NaS2 (I-42d): theory against experiment

Formation energy. Measurements give -206 kJ/mol, or -0.7117 eV/atom (formation enthalpy, 298 K) and -49.2 kcal/mol, or -0.711 eV/atom (formation enthalpy, 298 K). Calculations give -0.597 eV/atom with DFT-PBE, -0.709 eV/atom with DFT-r2SCAN, -0.742 eV/atom with PBE+D3(BJ), -0.575 eV/atom with SevenNet-0 (machine-learned potential), -0.761 eV/atom with RPBE+D3 and -0.716 eV/atom with r2SCAN+rVV10.

Lattice constant a. In the lab it is 9.597 Å (diffraction). Calculations give 9.443 Å with PBE+D3(BJ) and 9.687 Å with DFT-PBE.

Density. In the lab it is 2.08 g/cm³. Calculations give 2.251 g/cm³ with PBE+D3(BJ), 2.2 g/cm³ with r2SCAN+rVV10, 2.13 g/cm³ with DFT-r2SCAN and 2.066 g/cm³ with DFT-PBE.

Volume. Measurements give 22.62 Å³/atom (diffraction). Calculations give 23.85 Å³/atom with MACE-MPA-0 (machine-learned potential), 21.93 Å³/atom with r2SCAN+rVV10, 22.6 Å³/atom with DFT-r2SCAN, 23.01 Å³/atom with RPBE+D3, 23.34 Å³/atom with DFT-PBE and 21.42 Å³/atom with PBE+D3(BJ).

Highest zone-center phonon (calculated without LO-TO splitting). Experiment gives 482 cm⁻¹ (powder, Raman). Calculations give 472 cm⁻¹ with DFT-r2SCAN.

Lattice constant c. Experiment gives 11.789 Å (diffraction) and 11.788 Å (tetragonal). Calculations give 11.94 Å with DFT-PBE and 11.53 Å with PBE+D3(BJ).